Computed values

compound  symmetry  case  functional  result  experiment
Zr2HfS6  -  Bi on the Hf site in a sheet, site fraction 1/4  r²SCAN  lattice parameter a 6.404 Å; distance between the outermost atomic planes 2.975 Å; average distance from the dopant site to its 6 nearest neighbors 2.758 Å; relative change in area per atom 1.299 %  -
GaInS3  P61  -  r²SCAN  lattice parameter a 6.777 Å; c lattice constant 18.06 Å  a = 6.6, c = 17.9 Å (hexagonal, single crystal, 100 K, single-crystal X-ray diffraction)